Calculated properties

* Sr3Hg3Sb4 (I-43d), temperature: 300, bands: hse06, carriers: electrons, doping: 19: AMSET without the carriers' screening of phonons (r2SCAN's bands fitted to HSE06's, with spin-orbit coupling) μ_n at 300 K from AMSET 665 cm²/(V s), AMSET electron mobility along the second-best axis at 300 K 665 cm²/(V s), relative contribution of polar optical phonons to electron scattering in the pure crystal at 300 K 98 %, 1/τ_POP (electrons, pure crystal, 300 K) 16.1 per ps, μ_n from AMSET at 300 K and 10¹⁹ electrons/cm³ 556 cm²/(V s), electrical conductivity at an electron concentration of 10¹⁹ cm⁻³ and 300 K (AMSET) 891 S/cm
* bismuth zinc titanate (R3): HSE06 computed E_g^dir 4.32 eV, computed energy gap including spin-orbit interaction 3.79 eV, ρ 8.06 g cm⁻³, ΔE vs. competing phases 44 meV per atom
* Al15Si3P11 (Pmm2): r2SCAN transparency bandwidth above the lowest plasmon energy 1.06 eV, spectral width of the hyperbolic region 0.50 eV, C* (CIE L*C*h) 5, lightness L* 62, red–green coordinate a* 1, CIE 1976 colour parameter b* -5
* Li3Ag2F4 (R-3m): r2SCAN elastic shear modulus 36 GPa, modulus of elasticity in tension 94 GPa
* w-boron nitride (P63mc): r2SCAN net spin moment 0.00 μB/atom
* BaBi3Ge3As5O24 (P3): HSE06 formation energy per atom -1.51 eV/atom
* 3R-copper scandium oxide, temperature: 300: HSE06 κ_ph at 300 K along the most thermally conductive direction, from the BTE at the HSE06 level 47.25 W/(m·K), average isotopically pure lattice thermal conductivity at 300 K (BTE, HSE06) 33.32 W/(m·K), Γ_4ph/Γ_total of heat-carrying modes (300 K, BTE, HSE06) 9.7 %, HSE06 BTE mean free path Λ_50 at 50% thermal conductivity accumulation at 300 K 120.1 nm, lattice thermal conductivity along the a axis at 300 K from the Boltzmann transport equation with HSE06 25.09 W/(m·K), κ_L along b at 300 K (BTE, HSE06) 25.09 W/(m·K)
* Sn8Si4TeSe5S10 (P1): r2SCAN+rVV10 ρ 4.32 g cm⁻³, ΔE vs. competing phases 42 meV per atom, cohesive energy per atom 3.90 eV/atom
* MgAu3 (Pm-3m): r2SCAN net spin moment 0.00 μB/atom
* mercury(I) tungstate (C2/c), temperature: 300: r2SCAN+U+rVV10 r²SCAN+U Boltzmann transport lattice thermal conductivity κ_lat along [001] at 300 K 2.61 W/(m·K)
* SrC6F (P-6m2): r2SCAN, from the Fermi surface average plasma frequency 4.86 eV
* zirconium oxide (P42/nmc): r2SCAN volume per atom 11.3 Å³/atom [experiment: volume 11.16 Å³/atom (diffraction)]
* MgSb2I2 (P-3m1), temperature: 600, bands: hse06, carriers: holes, doping: 19: phonons at Γ and the response to a field (r2SCAN+rVV10) ε_s (AMSET input) 8.7, effective polar phonon energy 26 meV
* Mn2Si3 (P-4c2): r2SCAN elastic shear modulus 91 GPa, modulus of elasticity in tension 230 GPa
* Hg2TlAs2 (R-3m): rev-vdW-DF2 ρ 9.38 g cm⁻³, DOS at the Fermi level 0.206 per eV per atom
* Al2GeS (I-42d): HSE06 computed electronic band gap 1.77 eV